DFT results

With LDA against the same structure, we obtain for AlLaBaO$_{4}$ (I4mm) (compare: structure) a ΔE (LDA) relative to the lower-lying structure reported for this attempt of 26 meV per atom. Calculations on KNO2 (Cm) with r2SCAN meta-GGA yield a formation energy of -0.98 eV/atom. Experimentally, it has a formation enthalpy of -370.2 kJ/mol, or -0.9592 eV/atom (monoclinic, 298 K). With r2SCAN meta-GGA, we obtain for BiK$_{2}$Cl$_{6}$ (P2$_{1}$/c) a largest atom-resolved magnetic moment of 0.13 μB. Calculations on stephanite (Ag$_{5}$SbS$_{4}$) with r²SCAN+rVV10 yield a V/N of 20.6 Å3/atom. As measured, Ag5SbS4 (Cmc21) has a volume of 20.80 Å³/atom (diffraction). Calculations on CdRh$_{2}$La$_{2}$ (P4/mbm) with r2SCAN meta-GGA yield a formation energy of -0.67 eV/atom. With DFT (PBE), we obtain for Y2AuIn (P4/mmm) a formation energy of -0.70 eV/atom. Calculations on Sn$_{2}$PbBr$_{6}$ (R$\bar{3}$) with HSE06 hybrid DFT yield a theoretical electronic band gap of 2.90 eV. Calculations on NaLuSi$_{2}$O$_{8}$H$_{4}$ (I$\bar{4}$) with r²SCAN+rVV10 yield a net magnetic moment μ of 0.00 μB/atom. With r²SCAN+rVV10, we obtain for CuBi$_{2}$PbO$_{5}$ (P$\bar{4}$) (remark: the magnetic order is undecided) a largest atom-resolved magnetic moment of 0.60 μB, a volume magnetization μ$_{0M}$ of 0.00 T, an abs((N_↑ − N_↓)/(N_↑ + N_↓)) at E$_{F}$ of 61 % and a ferromagnetic stabilization energy relative to the lowest competing magnetic order of -1.4 meV per magnetic atom. With r²SCAN+rVV10, we obtain for SnBr$_{2}$ (tin(II) bromide) (Pnma) a theoretical density of 5.00 g/cc, an energy relative to the most stable decomposition products of 7 meV per atom and a cohesive energy E$_{c}$ of 2.97 eV/atom. In the lab, it shows a density of 4.923 g/cm³ and a cohesive energy of 193 kcal/mol (298 K). With r²SCANh, we obtain for Lu$_{2}$S$_{3}$ (lutetium sulfide) (R$\bar{3}$c) a theoretical electronic band gap of 3.50 eV. In experiments on Lu2S3 (R-3c), the band gap is 3.44 eV (295 K, optical absorption edge). Calculations on TiCoLi$_{4}$O$_{6}$ (C2) with r²SCAN+U yield a V/N of 8.4 Å3/atom.